DFT results

When Hf1 Na1 Nb1 O6 Pb1 [#216] is calculated with GW (G₀W₀@PBE), the computed Eg (direct) is 3.576 eV.
When Bi2 Sb2 Sc2 Se9 [#8] is calculated with HSE06+D3(BJ), the computed Eg (direct) is 1.437 eV.
In the lab, Ga2AlN3 (alloy, P63mc) shows a band gap of 4.09 eV (film, photoluminescence peak). When the gallium aluminum nitride Ga₂AlN₃ [#156] (-1% (0001) biaxial strain) is calculated with GW (G₀W₀@HSE06), the computed Eg (direct) is 4.434 eV.
When the lanthanum lithium cadmium arsenide LaLiCdAs₂ [#156] (+0.75% (0001) biaxial strain) is calculated with SCAN, the computed Eg (direct) is 1.218 eV.
When Al1 Ge1 Te3 [#162] is calculated with evGW0@r2SCAN, the computed Eg (direct) is 1.835 eV.
We ran evGW0@r2SCAN on Bi2 Sb4 Se1 Te8 [#8] (+2.4% (001) biaxial strain) and found that its computed Eg (direct) is 0.371 eV.
We ran r2SCAN+D3(BJ) on C₁₆H₁₅ [#2] (at p = 1 GPa) and found that its computed Eg (direct) is 1.249 eV.
When Al1 As4 B3 [#160] (+3% strain along the [1-100] axis, no transverse cell relaxation) is calculated with AM05 (remark: doubtful: the gap is so narrow that the bands may be crossed or inverted), the computed Eg (direct) is 0.725 eV.
We ran r2SCANh on TlAgCdS2 [P2/c] and found that its computed Eg (direct) is 2.730 eV.
We ran LAK on Rb2Al2As2O [C2/m] and found that its computed Eg (direct) is 2.522 eV.
In experiments on MgSiN2 (Pna21), the smallest direct gap is 6.35 eV (film, optical transmittance). We ran DFT-HSE06 on beta-NaFeO2-type MgSiN₂ (at p = 2 GPa) and found that its computed Eg (direct) is 6.151 eV and its median optical transition energy is 11.05 eV.
When the hafnium platinum oxide HfPtO₄ [#65] (starting from the P2/m structure) is calculated with vdW-DF-cx, the computed Eg (direct) is 0.430 eV.